Calculated properties

Sr(NO3)2 (Pa-3) by DFT-PBE -> V/N 13.8 Å^3/atom [lab value: volume 13.09 Å³/atom (diffraction)]